DFT-PBEsol run on B2 AuMg (Pm-3m), +2.25% biaxial strain in the (001) plane finished: volume per atom = 17.5 Å³ per atom; vs expt.: unstrained AuMg (Pm-3m): volume 17.31 Å³/atom (diffraction)
DFT-PBEsol run on Cu3Au-type Ni3In finished: volume per atom = 12.5 Å³ per atom
DFT-PBEsol run on rhombohedral In3Ga3AlP7 (R3m, rhombohedral) finished: volume per atom = 22.4 Å³ per atom
PET-OMAD-S (machine-learned potential) run on AuAg2In (I4/mmm) finished: volume per atom = 17.8 Å³ per atom
PET-OMAD-S (machine-learned potential) run on trigonal Ag2CuAl6 (P-3m1, trigonal) finished: volume per atom = 17.5 Å³ per atom
DFT-HSE06 run on tetragonal La4Pd3O8 (I4/mmm, tetragonal) finished: volume per atom = 14.6 Å³ per atom
optPBE-vdW run on orthorhombic MgCdZnS3 (Imm2, orthorhombic) finished: volume per atom = 23.2 Å³ per atom
MACE-MPA-0 (machine-learned potential) run on orthorhombic ScSbO4 (Cmmm, orthorhombic), (010) biaxial strain, ε = -1% finished: volume per atom = 12.1 Å³ per atom
optB88-vdW run on cubic strontium dichloride, (001) biaxial strain, ε = -1.5% finished: volume per atom = 27.9 Å³ per atom; vs expt.: unstrained SrCl2 (Fm-3m): volume 28.23 Å³/atom (diffraction)
r²SCAN+rVV10 run on Sc2As (P4/nmm) finished: volume per atom = 19.7 Å³ per atom
HSEsol+SOC run on Zr4CdGa (I422), -1% uniaxial strain along [110] finished: volume per atom = 20.8 Å³ per atom
r²SCAN+D3(BJ) run on trigonal ZrPt2S2Se4 (P3m1, trigonal) finished: volume per atom = 21.8 Å³ per atom
CHGNet 0.3.0 (machine-learned potential) run on orthorhombic LiTlCl2 (Cmcm, orthorhombic) finished: volume per atom = 26.9 Å³ per atom
DFT (LDA) run on monoclinic Pb2Cd2S3Te (Pm, monoclinic), uniaxially strained by +4.5% along [010] finished: volume per atom = 28.6 Å³ per atom
GAM run on V3PtN (Pm-3m) finished: volume per atom = 12.2 Å³ per atom
DFT-PBEsol run on tetragonal cadmium silicon diphosphide (I-42d, tetragonal), uniaxially strained by +0.5% along [100] finished: volume per atom = 20.9 Å³ per atom